First-principles data

Crystal & Symmetry & System & Method & Remark & Result & lab value \\
\hline
ZrO2 & Pca21 & Ca substituting for Zr, 12.5% Ca & TASK & - & cell spin magnetic moment 2 μB; largest on-site spin moment 0.455 μB & - \\
InAgSr₆ & C2/m & point defect Inᵢ⁰, 32 atoms per supercell & r2SCAN & - & greatest distance moved by any host atom 2.664 angstrom & - \\
Pt₃Ti₂S₅Se₅ & P1 & - & rVV10 & doubtful: the average over energy may be far from the value at the Fermi level itself, and can even change the other way & density of states within about 0.4 eV of the Fermi energy 0.304 states/eV per atom & - \\
TaW2CN2 & P3m1 & - & r2SCAN & - & lattice parameter a 2.918 angstrom; length of lattice vector c 8.586 angstrom & - \\
Hf3Zr3Fe8In2 & Cm & - & PBEsol & - & theoretical energy gap 0.00 eV & - \\
Ni₂HfSi₂ & I4/mmm & point defect Mn_Si, 1-in-10 replacement & PBEsol & - & energy of substitution 2.63 eV & - \\
SrTe₃ & P4̄2₁m & (100) surface plane, film thickness 15.5 Å & LDA & - & conduction band minimum below the vacuum level 4.33 eV & - \\
ordered W₀.₂₅Mo₀.₇₅C & Pmn2₁ & (100) surface plane, film thickness 7.2 Å & r²SCAN+SOC & doubtful: the k-mesh, or the interpolation on it, may be too coarse & density of states within about 0.2 eV of the Fermi energy 0.364 states/eV per atom & - \\
Al₉Co₂Sr & P6/mmm & - & AM05 & - & density of states within about 0.4 eV of the Fermi energy 0.212 states/eV per atom & - \\
Sc2Ir5P2 & P4/mmm & Pt substituting for Ir (14-fold site), 1 in 20 & PBEsol & - & density of states within about 0.4 eV of the Fermi energy 0.352 states/eV per atom & - \\
MgLa2Zn4Si3 & C222 & Sb substituting for Si (4-fold site), 1 in 9 & r2SCAN & doubtful & density of states within about 0.4 eV of the Fermi energy 0.350 states/eV per atom & - \\
Ga₄InAu₃Ca₂ & P4̄m2 & - & r2SCAN & - & theoretical energy gap 0.00 eV & - \\
Sc4AsTeSe3 & Cm & - & WC & doubtful: it includes the strain energy of another functional's geometry & formation energy referenced to the I4/m phases of Sc₄AsSe₄ and Sc₄AsTe₄ 20.95 meV atom⁻¹ & - \\
YGeBi & Cmcm & point defect V_Y⁰, 30-atom cell, chemical potentials of the pure elements & PBEsol & doubtful & formation energy 3.37 eV & - \\
ordered CaMg₀.₅Zn₁.₅ & P6₃/mmc & point defect V_Mg⁰, 36 atoms per supercell & HSE06 & - & density of states within about 0.4 eV of the Fermi energy 0.460 states/eV per atom & - \\
Ir₂VNb & P4/mmm & - & RPA@r²SCAN & - & formation energy referenced to the P4/mmm phases of NbIr and VIr 10.91 meV atom⁻¹ & - \\
ordered Sn₀.₄₃₇₅Ge₀.₃₇₅Si₀.₁₈₇₅ & Pm & point defect Sn_Si⁰ (site 1 of 3), 32-atom cell, chemical potentials of the pure elements & r²SCAN+rVV10 & - & formation energy -0.12 eV & - \\
Ti₂Al₂BaO₈ & P3̄ & (101̄1) surface plane, film thickness 12.3 Å & HSE06 & - & E_surf 0.79 J m-2 & - \\
Y3PSe2 & P-3m1 & (10-10) surface, 13.8 Å film & HSE06 & - & density of states within about 0.2 eV of the Fermi energy 0.312 states/eV per atom & - \\
PtBa₆As₂ & C2/m & - & PBEsol & - & Debye temperature Θ_D from the average sound velocity 100.9 K & - \\
Ga8Te3Se5 & Cm & neutral Cu interstitial, 32-atom cell & LDA & - & theoretical largest gap near E_F 0.261 eV; theoretical energy gap between occupied and unoccupied states 0.000 eV & - \\
ordered PbTe₀.₁S₀.₁Se₀.₈ & P1̄ & - & PET-OMAD-S (machine-learned potential) & - & atomic volume 28.6 Å³/atom & - \\
BaSO4 & Pnma & (001) surface, 3.6 Å film & r²SCAN+D3(BJ) & - & E_vac − E_VBM 6.69 eV & - \\
Ga₂InB₂P₅ & R3m & (112̄0) surface plane, film thickness 5.4 Å & PBEsol & doubtful: the gap is so narrow that the bands may be crossed or inverted & theoretical minimum vertical band gap 0.269 eV & - \\
SnCoF₆ & R3̄ & point defect Fe_Co, 1-in-4 replacement & r²SCAN+rVV10 & doubtful: it includes the strain energy of another functional's geometry & energy of substitution -0.04 eV & - \\
V3Mo5 & P4/mmm & W substituting for V (site 1 of 2), 1 in 12 & PET-MAD-S 1.6 (machine-learned potential) & - & energy of substitution 0.30 eV & - \\
BiSO₃F & P2₁/m & (010) surface plane, film thickness 7.1 Å & PBEsol & - & E_vac − E_VBM 6.28 eV & - \\
Cu₂Si & P6̄2m & point defect V_Si⁰ (site 2 of 2), 27-atom simulation cell, Si-rich chemical potentials & PBEsol & - & formation energy -0.06 eV & - \\
SnNb₂Hf & P2₁/m & (100) surface plane, film thickness 12.7 Å & HSE06 & - & theoretical energy gap 0.00 eV & - \\
PtHfSe₃Te & Cm & atomically thin sheet, 2 ML & r2SCAN & doubtful & conduction band minimum below the vacuum level 4.72 eV & - \\
ScSi2NbO8 & I-4 & Bi substituting for Si (site 2 of 2), 1 in 4 & r2SCAN & - & energy of substitution 7.08 eV & - \\
tetragonal diplatinum silicide & - & - & PBEsol & - & atomic volume 15.3 Å³/atom & volume 15.49 Å³/atom (diffraction) \\